First-principles data

Within r²SCAN+rVV10, cassiterite (O2Sn) (face: (3 0 1)) is found to have an A({301})/A_total from the Wulff construction of 7 %.
a (31-1)-oriented C3Nb2Ti2 surface [C2/m, monoclinic] was studied in r2SCAN meta-GGA, where its E_ads(F) from r2SCAN equals -1.795 eV.
Within HSE06+D3, a neutral S vacancy in Ag2BeSnS4 [I-4] (S-rich) is found to have a formation energy of 1.86 eV.
Experimentally, Al2Cu (I4/mcm) has a volume of 14.96 Å³/atom (diffraction). theta-Al2Cu was studied in DFT (PBEsol), where its mean atomic volume equals 14.4 Å3/atom.